Computed values

1. wurtzite HgS: DFT-r2SCAN melting point 801.8 K [measured: HgS (phase not stated): melting point = 850 °C]
2. NaCl-type SeSr, P = 4 GPa: DFT-r2SCAN melting point 3152 K [measured: SeSr (Fm-3m) at ambient pressure: melting point = 1873 K (phase diagram)]
3. InBr [Cmcm], at 4.5 GPa: DFT-r2SCAN melting point 600.1 K [measured: InBr (Cmcm) at ambient pressure: melting point = 285 °C]
4. Mg₂Pb [#225], P = 3 GPa: DFT-r2SCAN melting point 815.0 K [measured: Mg2Pb (cubic, Fm-3m) at ambient pressure: melting point = 550 °C, or 823 K]
5. IIn [#63], P = 3 GPa: DFT-r2SCAN melting point 780.3 K [measured: IIn (Cmcm) at ambient pressure: melting point = 637.5 K (CRC Handbook value)]
6. BiS₂Tl [#166], P = 2 GPa: DFT-r2SCAN melting point 1202 K [measured: BiS2Tl (R-3m) at ambient pressure: melting point = 1013 K]
7. stannite Cu₂HgSe₄Sn [#121]: DFT-PBEsol melting point 709.5 K [measured: melting point = 970 K]
8. rocksalt FLi, P = 10 GPa: DFT-r2SCAN melting point 1886 K [measured: FLi (rocksalt, Fm-3m) at ambient pressure: melting point = 842 °C]